At the DFT (PBE) level, CoNiSn [P3m1, #156] shows a N(E) within ~0.2 eV of E_F of 0.825 states/eV per atom, a spin polarization P close to the Fermi level of -22.48 % and a highest spin moment of any atom of 0.766 Bohr magnetons.
According to PET-MAD-S 1.6 (machine-learned potential), ordered Cd0.5Zn0.5Se [R-3m, #166] (remark: without LO-TO splitting) has a highest-frequency Γ mode without LO–TO splitting of 178 cm⁻¹.
At the PBE+D3(BJ) level, InAlSe2Te [Cm, #8] (+1.5% uniaxial strain along [100], other dimensions held) shows a N(E) within ~0.2 eV of E_F of 0.108 states/eV per atom, an E_strain of 1.097 meV per atom and a σ (uniaxial, tension positive) of 0.978 GPa.
At the GLLB-SC level, ordered W0.5Mo0.5Te2 [P-3m1, #164] (+0.8% biaxial strain in the (0001) plane) (remark: doubtful) shows a directional harmonic mean hole mass ⟨1/m_h*⟩⁻¹ of 0.524 m_e.
At the LAK level, a nanosheet of NaBiCl4 (+4% biaxial strain in its plane) shows a calculated E_gap of 3.2 eV.
At the SCAN level, LiC [Immm] (remark: doubtful) shows a lowest optical phonon frequency at Γ (imaginary shown as negative) of 318.2 cm⁻¹.
According to rev-vdW-DF2, 1T-HfSe2 [P-3m1] has a c33 of 39.16 GPa, a c44 of 11.23 GPa and an isotropic Poisson ratio (VRH) of 0.220.
According to PBE+U, Li3CuNi4O8 [C2/m, #12] has an average volume per atom of 9 A^3/atom.
According to HSE06 hybrid DFT, cubic perovskite PbSnO3 [Pm-3m, #221] has a calculated E_gap of 2.5 eV. Measurements on PbSnO3 (Fd-3m) find a band gap of 2.8 eV (powder, UV-vis diffuse reflectance).
At the WC level, gamma-TiCu [P4/nmm] (-1.5% uniaxial strain along [110]) shows a N(E) within ~0.2 eV of E_F of 0.616 states/eV per atom and a ⟨v_F⟩ of 3.882 10⁵ m/s.
According to PET-OMat-S (machine-learned potential), WNb3 [P4/mmm, #123] (-0.8% biaxial strain in the (100) plane) has an average volume per atom of 18 A^3/atom.
According to DFT (PBE), GeC3Si6 [Cm, #8] has a N(E) within ~0.2 eV of E_F of 0.123 states/eV per atom.